## Sn2Si4C5Ge in Pmm2, orthorhombic, under an applied pressure of 15 GPa
HISS results
density of electronic states g(E) within roughly 0.4 eV on either side of the Fermi level: 0.043 states/eV per atom

## VHf2SSe5 in Cm, monoclinic
r2SCAN+D3(BJ) results
formation enthalpy: -1.3 eV per atom

## InGaP2 in P3m1, -1.5% biaxial strain in the (0001) plane
GGA-PBEsol results
electron band mass: 0.09 m0
measured: InGaP2 (alloy, F-43m): electron mass = 0.092 m_e (film, optically detected cyclotron resonance)

## Hf3Te2 in I4/mmm, tetragonal
r2SCAN+D3(BJ) results
cell volume per atom: 25 A^3/atom